We ran r²SCAN on orthorhombic Nd3TaO7 (#63) (remark: 4f moments left out) and found that its net magnetic moment μ is 0.00 μ_B/atom. We ran r²SCAN on monoclinic HfTi5N5 (#8) and found that its V/N is 10.7 Å³ per atom. We ran r²SCAN on orthorhombic ZrSnO4 (310) (#65) and found that its E_surf is 1.46 J/m2. We ran G0W0@r2SCAN, before the exciton on Zn2AlO2N (Cmc21) and found that its computed G₀W₀ quasiparticle gap (excitonic effects neglected) is 3.85 eV. When kotulskite (PdTe) (#194) (compare: mixture) is calculated with RPBE, the RPBE equilibrium volume is 22.65 Å³ per atom and the RPBE enthalpy of formation ΔH_f at 0 K is -0.315 eV atom⁻¹. In the lab, it shows a volume of 21.17 Å³/atom (diffraction) and a formation enthalpy of -37.7 kJ/mol (kotulskite, 298.15 K). We ran r2SCAN+rVV10 on orthorhombic ordered Mg0.25Zn0.75Te (#31) and found that its computed E_gap is 2.04 eV. As measured, Mg0.25Zn0.75Te (alloy, F-43m) has a band gap of 2.4 eV (UV-vis-NIR transmittance). We ran r²SCAN on trigonal Sc9In3O2 (#164) and found that its Wulff shape elongation is 1, its flatness of the crystal's equilibrium form is 1, its fraction of the Wulff shape covered by the predominant {hkl} family is 42 %, its area-averaged γ of the equilibrium crystal shape (ECS) is 1.23 J/m2, its formation energy of a 5 nm nanoparticle is -1.063 eV atom⁻¹ and its sphericity (Wulff construction) is 0.93. When Bi2SbSe3 (P-3m1) is calculated with r²SCAN, the enthalpy of formation is -0.36 eV atom⁻¹. When orthorhombic SrLu2O4 (#62) is calculated with r²SCAN, the V/N is 13.9 Å³ per atom. We ran PBEsol on cubic Nb6RhAu (111) (#200) and found that its E_surf is 2.65 J/m2. When orthorhombic Pd2Te (011) (#62) is calculated with r²SCAN, the E_surf is 0.36 J/m2. We ran r²SCAN on orthorhombic YMg2O3 (#71) and found that its net magnetic moment μ is 0.00 μ_B/atom. We ran the study of a defect (r2SCAN, along one configuration coordinate) on In on Ti's site in Zn2Ti3O8 (P4332) and found that its FWHM of the defect emission band at 300 K is 0.64 eV and its HR factor of the defect is 21.5. When interstitial H in Li2MoO4 (R-3) is calculated with the study of a defect (r2SCAN, against HSE06's band edges), the defect formation energy at mid-gap under the most favorable growth conditions is 0.69 eV. We ran r²SCAN on rhombohedral SiB6 (#166) and found that its mass density is 2.38 g/cm³, its energy above the convex hull of competing phases is 72 meV atom⁻¹, its cohesive energy per atom is 5.93 eV atom⁻¹ and its N(E_F) is 0.22 per eV per atom. As measured, SiB6 (Pnnm) has a density of 2.43 g/cm³ (ceramic, sintered). When triclinic Pd15ReSe32 (#2) is calculated with r²SCAN, the enthalpy of formation is -0.28 eV atom⁻¹. When trigonal ZnHfN2 (#156) is calculated with DD-r2SCANH with spin-orbit coupling, the DD-r2SCANH minimum direct gap minus fundamental gap is 0.37 eV. We ran r²SCAN on MnFe2Co3 (P-3m1) and found that its net magnetic moment μ is 2.33 μ_B/atom. We ran r²SCAN on monoclinic Zn2Ni9O13 (001) (#12) and found that its E_surf is 1.07 J/m2. When the (041) surface of Hf3Sn (Cmcm) is calculated with r2SCAN+rVV10, the E_surf is 1.87 J/m2. When Mg8Al16Ge8PN31 (Cm) is calculated with r2SCANh, the computed E_gap is 3.54 eV. We ran r²SCAN on tetragonal Co14Al (111) (#136) and found that its E_surf is 2.40 J/m2. When monoclinic LiBaSrReN4 (#11) (spin polarisation off) is calculated with r²SCAN, the V/N is 16.3 Å³ per atom. We ran PBEsol on tetragonal Y3Au2 (#127) and found that its enthalpy of formation is -0.73 eV atom⁻¹.